First-principles data

We ran EAM (force field) on NiPtCoAl (Pmmm) (uniaxial [001] strain of +2%) and found that its strain energy is 0.971 meV per atom and its axial stress under uniaxial loading (tensile positive) is 1.256 GPa.

We ran MACE-MPA-0 (machine-learned potential) on ordered Ge$_{0.25}$Si$_{0.75}$ (P3m1) (uniaxial [0001] strain of +1.6%) and found that its lowest Γ-point phonon frequency excluding acoustic modes (imaginary reported as negative) is 116.4 1/cm.

When ordered Al$_{0.5}$Ga$_{0.5}$N (P3m1) is calculated with DFT-LDA, the Debye characteristic temperature from elastic data is 739.0 K.

When AlB$_{3}$N$_{4}$ (Imm2) is calculated with HSE, the calculated bandgap energy is 3.79 eV.

We ran GGA-PBEsol on vanadium(III) oxyfluoride (P2$_{1}$/c) (uniaxial [001] strain of -0.5%) and found that its magnetization M is 0.67 μB per atom.

When Cd$_{5}$ZnP$_{2}$BiAs (Amm2) is calculated with GGA-PBEsol, the mean atomic volume is 24.7 Å3/atom.

We ran LAK on PbSi3C2Ge2 (Pm) and found that its calculated bandgap energy is 0.23 eV.

Experiment gives unstrained AlAs (cubic, F-43m) a smallest direct gap of 2.95 eV. We ran GLLB-SC on cubic aluminum arsenide ((001) biaxial strain, ε = -3%) and found that its calculated min. direct gap is 3.121 eV.

We ran GGA-PBE on CdPbS$_{2}$ (Cm) (uniaxial [001] strain of -0.75%) and found that its strain energy is 0.250 meV per atom and its axial stress under uniaxial loading (tensile positive) is -0.423 GPa.

We ran PET-OMat-S (machine-learned potential) on TiPtN$_{2}$ (R$\bar{3}$m) and found that its lowest Γ-point phonon frequency excluding acoustic modes (imaginary reported as negative) is -25.14 1/cm.

When Si2GeSn (P3m1) (-0.75% uniaxial strain along [1-100]) is calculated with GGA-PBE, the calculated bandgap energy is 0.00 eV.

Experiment gives unstrained GaBO3 (R-3c) a volume of 8.53 Å³/atom (100 K, diffraction). When calcite-type gallium borate (R$\bar{3}$c) ((0001) biaxial strain, ε = +3%) is calculated with GGA-PBEsol, the mean atomic volume is 8.9 Å3/atom.

We ran GGA-PBE on In3AlP2As2 (Pmm2) (+1.5% biaxial strain in the (001) plane) and found that its strain energy is 3.074 meV per atom and its mean in-plane stress σ$_{∥}$ (positive = tensile) is 1.235 GPa.

When InZn$_{2}$AgSe$_{4}$ (Cm) is calculated with GGA-PBE, the calculated bandgap energy is 0.00 eV.

When SnSiGe2 (P3m1) (P3m1 order with 33% unlike pairs) is calculated with DFT-LDA (remark: doubtful: it includes the strain energy of another functional's geometry), the formation energy from the elements is 0.08 eV atom⁻¹.

We ran GGA-PBE on Rh2O3 (R-3c) (+3% biaxial strain in the (0001) plane) and found that its mean atomic volume is 11.1 Å3/atom.

When TiZrBa$_{2}$O$_{6}$ (P4/mmm) is calculated with GGA-PBEsol (remark: doubtful), the harmonic mean of the directional hole effective masses is 1.282 mₑ.

When Sc2InAlN4 (P2/m) (-1.5% biaxial strain in the (001) plane, other dimensions held) is calculated with DFT-LDA, the strain energy is 9.044 meV per atom and the mean in-plane stress σ$_{∥}$ (positive = tensile) is -9.039 GPa.

We ran GGA-PBE on GaInPAs (R3m) (uniaxial strain ∥ [11$\bar{2}$0]: +1.5%, transverse dimensions constant) and found that its average nearest-neighbor distance is 2.467 angstrom, its minimum distance from In to its nearest neighbors is 2.563 angstrom and its first-shell In bond distance (max.) is 2.680 angstrom.

We ran GGA-PBE on Cu$_{12}$NiLa (Fm$\bar{3}$c) and found that its maximum local spin moment is 0.000 μ_B.

We ran GFN1-xTB (tight binding) on In$_{5}$GaN$_{6}$ (P3m1) (uniaxial [0001] strain of -1.2%) and found that its mean atomic volume is 16.5 Å3/atom.

We ran DFT-LDA on ordered Si$_{0.75}$Ge$_{0.25}$O$_{2}$ (Pmmm) and found that its electron band mass is 0.51 mₑ.

When Al$_{3}$ScC$_{3}$ (P6$_{3}$/mmc) is calculated with PET-MAD-S 1.6 (machine-learned potential), the bulk modulus B is 153 GPa.

When KLiO (I4/mmm) is calculated with PET-OMAD-S (machine-learned potential), the mean atomic volume is 19.5 Å3/atom.

We ran GGA-PBEsol on AlIn$_{3}$Sb$_{2}$As$_{2}$ (C2) ((100) biaxial strain, ε = -0.8%) and found that its mean atomic volume is 29.3 Å3/atom.

When Ag$_{4}$OS (P$\bar{4}$3m) is calculated with rSCAN, the electron band mass is 0.40 mₑ.

When LaMnGa2 (P4/mmm) is calculated with r²SCAN, the magnetization M is 0.88 μB per atom.

We ran DFT-LDA on ReWS$_{2}$Te$_{2}$ (P$\bar{6}$m2) (P = 1 GPa) and found that its density of electronic states g(E) within roughly 0.2 eV on either side of the Fermi level is 0.343 states/eV per atom.

We ran GGA-PBEsol on IrRu (P4/mmm) ((001) biaxial strain, ε = +1.5%) and found that its density of electronic states g(E) within roughly 0.2 eV on either side of the Fermi level is 0.931 states/eV per atom, its mean Fermi velocity ⟨v$_{F}$⟩ is 6.759 10⁵ m/s, its strain energy is 12.00 meV per atom and its mean in-plane stress σ$_{∥}$ (positive = tensile) is 9.343 GPa.

We ran LAK on C14 Mn$_{2}$Zr (remark: doubtful) and found that its magnetization M is 0.88 μB per atom.

We ran GGA-PBE on In2AsP (P-4m2) (-2% uniaxial strain along [001]) and found that its lowest Γ-point phonon frequency excluding acoustic modes (imaginary reported as negative) is 56.04 1/cm.

When Ni$_{2}$CoHf$_{2}$Si$_{4}$ (Imm2) (P = 10 GPa) is calculated with SCAN, the density of electronic states g(E) within roughly 0.2 eV on either side of the Fermi level is 0.411 states/eV per atom.